Simulation summary

## Sm3Pd8Sb4 (Fm-3m)
DFT-r2SCAN results
shear modulus: 32 GPa
Young's modulus: 89 GPa

## Ni₃Ge (I4/mmm, No. 139)
DFT-r2SCAN results
computed band gap: 0.0 eV

## ZnCo2Se4 (Fd-3m), (100) surface, another cut, no spin
r²SCAN+rVV10 results
remark: may be polar
surface energy: 1.0 J/m2

## Zn₄MgO₅ (Cmc2₁, No. 36)
DD-r²SCANH with spin-orbit coupling results
computed band gap: 4.1 eV
experimental value: Mg0.2Zn0.8O (wurtzite, P63mc): band gap = 3.58 eV (film, 300 K, UV-Vis transmittance and reflectance)

## Ag₂AsS₃ (Cm, No. 8), (010) facet
DFT-r2SCAN results
surface energy: 0.2 J/m2

## VCr₂BaO₆ (Cmc2₁, No. 36), temperature: 300
Boltzmann equation in PET-OMat, on a structure that the potential relaxed and DFT didn't results
mean width of the phonons, as a share of their frequency, at 300 K by the Boltzmann equation in a learned potential: 1.62 %
share of the lattice thermal conductivity that is tunnelling between modes at 300 K by the Boltzmann equation in a learned potential: 7.97 %
share of the heat-carrying phonons' scattering that is by four-phonon collisions at 300 K by the Boltzmann equation in a learned potential: 5.6 %
free path beyond which half of the heat is carried at 300 K by the Boltzmann equation in a learned potential: 10.4 nm

## GaIn₁₅Zn₄O₄N₁₆ (P1, No. 1), (11̄0) facet
r²SCAN+rVV10 results
surface energy: 1.5 J/m2

## MoWSe₂S₂ (Pmc2₁, No. 26), (013) facet
r²SCAN+rVV10 results
remark: may be polar
surface energy: 1.1 J/m2